Calculated properties

compound & space group & system & experimental value & theory & mean atomic volume [A^3/atom] \\
\hline
rhombohedral Ga$_{3}$AlO$_{6}$ & R$\bar{3}$, no. 148 & - & - & MACE-MPA-0 (machine-learned potential) & 10 \\
rhombohedral Sb & R-3m & - & volume 30.20 Å³/atom (diffraction) & DFT-PBE & 32 \\
trigonal CsAu$_{3}$O$_{2}$ & P$\bar{3}$m1, no. 164 & - & - & DFT-PBE & 29 \\
SrLaCuO4 & Cmmm & -0.8% biaxial strain in the (001) plane & - & DFT-r2SCAN & 13 \\
orthorhombic Ca$_{3}$HfZr$_{2}$O$_{9}$ & Cmmm, no. 65 & - & - & DFT-PBEsol & 14 \\
monoclinic PtPd$_{2}$NiGe$_{4}$ & Pm, no. 6 & -0.5% (001) biaxial strain & - & DFT-PBE & 16 \\
tetragonal MnO$_{2}$ (manganese dioxide) & P4$_{2}$nm, no. 102 & -3% (001) biaxial strain & unstrained MnO2 (P42/mnm): volume 9.30 Å³/atom (diffraction) & SevenNet-l3i5 (machine-learned potential) & 9 \\
rhombohedral Al$_{2}$NP & R3m, no. 160 & uniaxial [0001] strain of -0.75% & - & DFT-PBE & 15 \\